TaOs3SiB [P-62m, No. 189], compare: mixture
functional: LDA against the same mixture
energy in LDA above the mixture of its competing phases: 46 meV per atom

ZrOsB [Pmma, No. 51]
functional: r2SCAN
density: 12.08 g/cm³
energy above competing phases: 44 meV/atom
cohesive energy: 7.37 eV/atom
states at Fermi level: 0.21 per eV per atom

La3NSe3 [Pnma]
functional: r2SCAN
density: 5.89 g/cm³
energy above competing phases: -13 meV/atom
cohesive energy: 5.68 eV/atom

Na2C2O4(CO3) [P-1]
functional: PBEsol
volume: 15.1 Å³/atom

Lu2Ge2As2Se3 [P-3m1]
functional: r2SCAN+D4
density: 6.26 g/cm³
energy above competing phases: 86 meV/atom

BaNd2NiO5 [Immm, No. 71]
functional: PBE
remark: 4f moments left out
magnetic moment: 0.00 μB/atom

Cu2HgHfTe4 [P3_1, No. 144]
functional: HSEsol
formation energy: -0.50 eV/atom

Fe2WBr12 [P-31m, No. 162]
functional: r2SCAN+rVV10
magnetic moment: 0.00 μB/atom

YRhIrSi2 [P4/nmm, No. 129]
functional: r2SCAN
volume: 16.3 Å³/atom

GdZr4C5 [P4/nmm]
functional: r2SCAN
remark: the magnetic order is undecided
magnetic moment: 0.71 μB/atom

CrAsTe [Pca2_1, No. 29]
functional: PBE
largest atomic moment: 2.82 μB
magnetisation: 0.54 T
lead of parallel spins over the best other order: 34 meV per magnetic atom

RbCrVF6 [Imma, No. 74]
functional: r2SCAN
volume: 15.3 Å³/atom

K2Te3 [Pnma]
functional: r2SCAN+rVV10
volume: 36.8 Å³/atom
lab value: volume 37.70 Å³/atom (diffraction)

La4Co3O10 [Fmm2]
functional: r2SCAN+U
density: 7.12 g/cm³
energy above competing phases: 23 meV/atom
states at Fermi level: 0.06 per eV per atom

Y2Pt2In [P4/mbm]
functional: PBE
shear modulus: 36 GPa
Young's modulus: 95 GPa

PrB2O4Cl [P-1, No. 2]
functional: r2SCAN+rVV10
formation energy: -2.96 eV/atom

PaCo2Si2 [I4/mmm, No. 139]
functional: r2SCAN
density: 9.15 g/cm³
cohesive energy: 5.75 eV/atom
states at Fermi level: 0.489 per eV per atom

CeNCl [P4/nmm, No. 129]
functional: r2SCAN
density: 5.78 g/cm³
cohesive energy: 5.51 eV/atom

Mo3Be [Pm-3n, No. 223]
functional: PBE
formation energy: 0.00 eV/atom

KCaSb [P6_3/mmc, No. 194]
functional: r2SCAN+rVV10
theoretical band gap: 0.77 eV

MnCo [Pm-3m, No. 221]
functional: r2SCAN
formation energy: 0.00 eV/atom

Ba2LaVO6 [Cmc21]
functional: r2SCAN
magnetic moment: 0.00 μB/atom

La2CI2 [R-3m]
functional: r2SCAN+rVV10
volume: 31.5 Å³/atom

SrNiOsO6 [P312, No. 149]
functional: r2SCAN+U
theoretical least direct gap: 0.44 eV